Calculated properties

Within MACE-MPA-0 (machine-learned potential), ordered Sn$_{0.6}$Ge$_{0.2}$Si$_{0.2}$ (R3m, rhombohedral) (remark: without LO-TO splitting) is found to have a highest zone-center phonon of 299 cm⁻¹.
Within r²SCAN+rVV10, CoLaP (I4$_{1}$md, tetragonal) (remark: doubtful: a missing or small moment may come from starting with too little spin, or none) is found to have a formation energy of -1.00 eV per atom.
Within hybrid DFT (HSE06), Cu$_{2}$PtNb (P4/mmm, tetragonal) is found to have a density of states within about 0.2 eV of the Fermi level of 0.728 states/eV per atom and a mean Fermi velocity of 4.417 10⁵ m/s.
MoZrSi$_{2}$ (Pmm2, orthorhombic) was studied in PET-OMAD-S (machine-learned potential), where its lowest optical phonon at the zone centre (negative if imaginary) equals 165.5 cm⁻¹.
Within WC, NiCoYB$_{2}$ (I$\bar{4}$m2, tetragonal) is found to have a density of states within about 0.2 eV of the Fermi level of 0.477 states/eV per atom.
Within hybrid DFT (HSE06), ordered Cd$_{0.4}$Zn$_{0.6}$S$_{0.4}$Te$_{0.6}$ (R3m, rhombohedral) is found to have a calculated smallest direct gap of 0.943 eV.
FeMn$_{2}$Si (F$\bar{4}$3m, cubic) was studied in hybrid DFT (HSE06) (remark: not the ground state; doubtful), where its elastic constant C11 equals -5.49 GPa, its elastic constant C12 equals 96.60 GPa and its elastic constant C44 equals -135.2 GPa.
D022 TaNi3 (I4/mmm) (+2.4% biaxial strain in the (100) plane) was studied in PET-OMat-S (machine-learned potential) (remark: without LO-TO splitting), where its highest zone-center phonon equals 241 cm⁻¹.
Within DFT (r2SCAN), GaAuNi$_{2}$ (P4/mmm, tetragonal) is found to have a volume of 12.9 Å³ per atom.
Within DFT (r2SCAN), SnAuNi (I4/mmm, tetragonal) is found to have a volume of 17.3 Å³ per atom.
Within hybrid DFT (HSE06), SnRu$_{4}$N$_{2}$O (P$\bar{6}$m2, hexagonal) is found to have a calculated band gap of 0.00 eV.
Within DFT-PBEsol, La$_{2}$O$_{2}$Se (I4/mmm, tetragonal) (-1% biaxial strain in the (001) plane) is found to have a volume of 19.7 Å³ per atom. Experiment gives unstrained La2O2Se (P-3m1) a volume of 20.44 Å³/atom (diffraction).
Within rVV10, OsOBr2 (Immm) (on the lattice of OsOCl2) is found to have a calculated band gap of 0.00 eV.
Ga$_{7}$Au (Fm$\bar{3}$m, cubic) was studied in DFT-PBEsol, where its calculated band gap equals 0.00 eV.
Within PET-OMAD-S+D3(BJ) (machine-learned potential), Sb4S5 (P21) is found to have a formation energy of -0.21 eV per atom.
Within PET-OMat-S (machine-learned potential), SnNi$_{6}$Nb (P4/mmm, tetragonal) is found to have an elastic constant C44 of 96.20 GPa, a Poisson's ratio (Hill average) of 0.311, a longitudinal speed of sound in a polycrystal of 5.578 km/s, a transverse speed of sound in a polycrystal of 2.923 km/s and an elastic Debye temperature of 417.4 K.
RbTaF6 (Fm-3m) (+2% uniaxial strain along [111]) was studied in PET-MAD-S 1.6+D3(BJ) (machine-learned potential), where its energy relative to the unstrained cell equals 0.402 meV/atom and its uniaxial stress, positive in tension equals 0.245 GPa.
Within Stillinger-Weber (force field), ordered Hg$_{0.5}$Zn$_{0.5}$S (Pna2$_{1}$, orthorhombic) (+2% biaxial strain in the (001) plane) is found to have an energy relative to the unstrained cell of 5.558 meV/atom and a mean in-plane stress, positive in tension of 2.046 GPa.
Within HSE06+D3(BJ), Tl$_{3}$KSr$_{2}$O$_{4}$ (Cm, monoclinic) is found to have a volume of 19.8 Å³ per atom.
Within DFT (r2SCAN), IrTaO4 (I41md) is found to have a lowest optical phonon at the zone centre (negative if imaginary) of 116.4 cm⁻¹.
Within PET-MAD-S 1.6 (machine-learned potential), MgCaCs$_{2}$As$_{2}$ (P$\bar{4}$m2, tetragonal) is found to have a lowest optical phonon at the zone centre (negative if imaginary) of 53.21 cm⁻¹, a mean lattice thermal conductivity at 300 K of 1.287 W/(m K), a lattice thermal conductivity across the c axis at 300 K of 1.534 W/(m K), a lattice thermal conductivity along the c axis at 300 K of 0.794 W/(m K) and a mean lattice thermal conductivity at 300 K with a single isotope of each element of 1.296 W/(m K).
ordered Ga$_{0.2}$Al$_{0.8}$As$_{0.6}$Sb$_{0.4}$ (R3m, rhombohedral) was studied in DFT (LDA), where its electron effective mass equals 0.10 electron masses.
Within DFT-PBEsol, ZnNaK$_{2}$F$_{6}$ (Fm$\bar{3}$m, cubic) (remark: without LO-TO splitting) is found to have a highest zone-center phonon of 470 cm⁻¹.
Within MACE-MPA-0 (machine-learned potential), MgCa$_{2}$N$_{2}$ (C2/m, monoclinic) is found to have a lowest optical phonon at the zone centre (negative if imaginary) of 139.4 cm⁻¹.
hcp Ru was studied in GFN1-xTB (tight binding) (remark: without LO-TO splitting), where its highest zone-center phonon equals 196 cm⁻¹.
Li2MgI4 (C2/m) was studied in DFT-PBEsol (remark: without LO-TO splitting), where its highest zone-center phonon equals 324 cm⁻¹.
Within EAM (force field), Ag$_{3}$Ni$_{2}$ (R$\bar{3}$m, rhombohedral) (on the lattice of Pt2Ag3) (remark: without LO-TO splitting) is found to have a highest zone-center phonon of 182 cm⁻¹.
BaBiSbO6 (P312) was studied in rSCAN, where its calculated band gap equals 2.38 eV.
Within DFT-PBEsol, GaAuS$_{2}$ (I$\bar{4}$2m, tetragonal) is found to have a hole mass (harmonic mean over directions) of 0.622 m_e, a shear modulus (Hill average) of 10.92 GPa, a Young's modulus (Hill average) of 29.57 GPa, an elastic constant C11 of 60.09 GPa, an elastic constant C12 of 49.91 GPa and an elastic constant C13 of 12.87 GPa.
AuV (P4/nmm, tetragonal) (on the lattice of TiAu) was studied in N12, where its magnetic moment equals 0.25 μB per atom.
Cd5SSe2Te2 (I4mm) was studied in PET-OMAD-S (machine-learned potential), where its formation energy equals -0.36 eV per atom.
Within DFT-PBEsol, Al$_{9}$Mo$_{2}$Nb (Fmmm, orthorhombic) is found to have a volume of 15.1 Å³ per atom.